- CsIn8As7Te2 (space group P-4m2), (001) surface: r2SCAN meta-GGA surface energy γ 0.26 J m-2
- monoclinic Li-Ta-Os compound LiTa₅Os₄(100) slab (space group C2/m, No. 12): r2SCAN meta-GGA WF 3.23 eV
- LiBaMg2MnO4(PO4)2 (space group P-3): r2SCAN+rVV10 calculated density 3.64 g cm⁻³, E_hull (compound itself excluded from the hull) 75 meV per atom, E_coh 5.28 eV per atom
- rhombohedral Ca-Ni-Al compound CaNi₇Al₈ (space group R3m, No. 160): r2SCAN meta-GGA magnetization M 0.00 Bohr magnetons per atom
- rhombohedral TlErZnS₃ (thallium erbium zinc sulfide) (space group R-3m, No. 166), (0001)-oriented surface: HSE06, with the vacuum from r2SCAN+rVV10 (remark: 4f levels left out) HSE06 E_vac − E_VBM at the most stable surface 4.20 eV
- monoclinic Ga₁₂O₁₇ (gallium oxide) (space group C2/m, No. 12): r2SCAN meta-GGA calculated bandgap energy 2.84 eV
- triclinic Na₁₃Nb₄O₁₇ (sodium niobium oxide) (space group P-1, No. 2): r2SCAN meta-GGA calculated density 3.82 g cm⁻³, E_coh 4.94 eV per atom
- hexagonal Cu-Sn compound Cu₃Sn (space group P6₃/mmc, No. 194): r2SCAN meta-GGA incompressibility 125 GPa [measured: Cu3Sn (Pmmn): bulk modulus = 113.8 GPa (ultrasonic pulse-echo)]
- tetragonal CsTa₈Si₂Te₈ (space group P4/m, No. 83), no spin: r2SCAN+rVV10 heat of formation -0.67 eV per atom
- tetragonal NaCoP (sodium cobalt phosphide) (space group P4/nmm, No. 129): r2SCAN meta-GGA modulus of rigidity 40 GPa, modulus of elasticity 99 GPa
- cubic OsBe₄Ge (osmium beryllium germanide) (space group F-43m, No. 216): r2SCAN meta-GGA incompressibility 189 GPa
- hexagonal Re₂Pt₂N (rhenium platinum nitride) (space group P6₃/mmc, No. 194): r2SCAN meta-GGA incompressibility 337 GPa
- Sr5Ag6Hg(AsO4)6 (space group P-1): r2SCANh cell volume per atom 14.9 A^3/atom
- tetragonal Nd₄Si₂O₇Se₃ (space group I4₁/amd, No. 141): HSE06 hybrid DFT (remark: 4f levels left out) calculated min. direct gap 3.26 eV
- monoclinic B₇O₂N₅F₂ (space group P2₁, No. 4): r2SCAN+rVV10 incompressibility 52 GPa
- tetragonal Ag₃Po₂ (space group P-42₁m, No. 113): r2SCAN meta-GGA modulus of rigidity 7 GPa, modulus of elasticity 20 GPa
- Ca4MgSn3 (space group I4/mcm), (321) surface: r2SCAN meta-GGA surface energy γ 0.71 J m-2
- trigonal ZnAl₂P₂S (space group P3m1, No. 156): r2SCAN meta-GGA modulus of rigidity 46 GPa, modulus of elasticity 117 GPa
- SrCaO2 (space group P4/mmm): r2SCAN meta-GGA cell volume per atom 15.6 A^3/atom
- orthorhombic Sr₂Sb₂O₇ (strontium pyroantimonate) (space group Imma, No. 74): r2SCAN meta-GGA incompressibility 149 GPa
- monoclinic MgMn₃Mo₄O₁₆ (magnesium manganese molybdenum oxide) (space group P2, No. 3): r2SCAN+U calculated density 5.08 g cm⁻³, E_hull (compound itself excluded from the hull) 1 meV per atom
- triclinic SnGeO₂F₄ (space group P-1, No. 2): r2SCAN+rVV10 heat of formation -2.31 eV per atom
- tetragonal Ta-Nb-Pd compound Ta₁₀NbPd(100) slab (space group P4/mmm, No. 123): PET-MAD, on structures that it relaxed and DFT didn't (remark: on the Ta5Pd side of (100), O next to Ta, H to Pd and Ta) energy barrier for H₂O(ads) dissociation from a machine learning force field (MLFF), with structures optimised by the same model 0.34 eV, ETS for H₂O dissociation (relaxed and evaluated with an ML potential) -0.57 eV
- GaP6N11 (space group Cm): the Wannier-Mott model (on r2SCAN's masses and permittivity) (remark: by the Wannier-Mott model) calculated Eb of the optical-gap exciton 0.23 eV
- trigonal Ag-Al compound Ag₇Al₂ (space group P-3m1, No. 164): r2SCAN meta-GGA heat of formation -0.01 eV per atom
- tetragonal ZrVO (zirconium vanadium oxide) (space group P4/nmm, No. 129): r2SCAN meta-GGA calculated density 6.88 g cm⁻³, E_coh 6.28 eV per atom, N(EF) 0.484 per eV per atom
- orthorhombic Ca₄(CN₂)N₂ (space group Pnma, No. 62): r2SCAN+rVV10 calculated density 2.77 g cm⁻³, E_hull (compound itself excluded from the hull) 36 meV per atom, E_coh 4.99 eV per atom
- trigonal Cs-Na compound Cs₂Na (space group P-3m1, No. 164): r2SCAN+rVV10 calculated density 1.77 g cm⁻³, E_hull (compound itself excluded from the hull) 61 meV per atom, E_coh 0.83 eV per atom, N(EF) 0.64 per eV per atom
- K5H(CN2)2 (space group P4/ncc): r2SCAN+rVV10 calculated density 2.09 g cm⁻³, E_hull (compound itself excluded from the hull) -3 meV per atom, E_coh 4.05 eV per atom
- tetragonal Ni₂Np₇O₁₆ (nickel neptunium oxide) (space group I4₁/amd, No. 141): r2SCAN+U heat of formation -3.28 eV per atom
- W (space group Pm-3n), (100) surface: the study of adsorption in HSE06 (starting from r2SCAN's structures) HSE06 adsorption energy of H -1.05 eV, HSE06 adsorption energy of Cl -2.29 eV, HSE06 adsorption energy of H relative to that of Cl 1.24 eV
- orthorhombic Pd-Au compound PdAu₂(101) slab (space group Immm, No. 71): r2SCAN meta-GGA WF 5.27 eV